Within PET-OMAD-S (machine-learned potential), Ba3Sr3Zn2CdIn3 (space group Imm2) is found to have a Hill shear modulus of 13.93 GPa, an E_VRH of 35.52 GPa, a Poisson's ratio (Voigt–Reuss–Hill average) of 0.275, a longitudinal sound speed in the polycrystalline material of 2.914 km s⁻¹, a polycrystalline transverse sound velocity of 1.623 km s⁻¹ and a θD from the mean sound velocity of 167.7 K.
Within GW (G0W0 from PBE), perovskite CdTiO₃ (space group Pnma) (-1.6% uniaxial deformation along [001]) is found to have a calculated minimum direct band gap of 3.662 eV and a median photon energy hν for optical transitions of 6.913 eV. Experiment gives unstrained CdTiO3 (Pnma) a band gap of 2.8 eV (powder, diffuse reflectance).
Within HSE06, Fe₂Co₅Ni₅ (space group C2/m) (biaxially strained by +1% in the (010) plane, cell otherwise fixed) is found to have a calculated energy band gap of 0.0 eV.
CO₂ (space group P4₂/mnm) (at 1 GPa) was studied in HSE06+D3, where its CBM effective mass equals 0.71 m₀.
Within HSE06, V₂MoO₈ (space group Cmm2) (+1% biaxial strain parallel to (010)) is found to have a calculated energy band gap of 2.1 eV.
Within PBEsol, Ce₄IrSeS₂ (space group P2/m) (lattice fixed to that of La₄IrSeS₂) is found to have a net magnetic moment μ of 0.4 μB/atom.
Ir₅Co₇ (space group P3m1) was studied in TM (remark: not the ground state; doubtful: it includes the strain energy of another functional's geometry), where its formation energy equals 0.1 eV/atom.
Within SCAN, BaLaTi2C5 (space group P4/mmm) (remark: doubtful: it includes the strain energy of another functional's geometry) is found to have a formation energy of 0.3 eV/atom.
BaNaBiTe₃ (space group P2₁/m) was studied in r²SCAN, where its Na-site bond length averaged over the 6 nearest neighbours equals 3.224 Å.
Within r2SCAN+rVV10, C₆Cl₄O₂ (space group P2₁/c) (-1.5% biaxial strain parallel to (001)) (remark: doubtful) is found to have a CBM effective mass of 3.35 m₀.
Within HSE06, a freestanding sheet of VBr₃ is found to have a net magnetic moment μ of 0.5 μB/atom.
Within r²SCAN, RuAg₃Co₂ (space group P3m1) is found to have a spectral reflectance at 589 nm of 71.57 %, a refractive index at 589 nm of 2.040, a 589 nm extinction coefficient of 4.412, a refractive index at 193 nm of 1.074 and a 193 nm extinction coefficient of 1.756.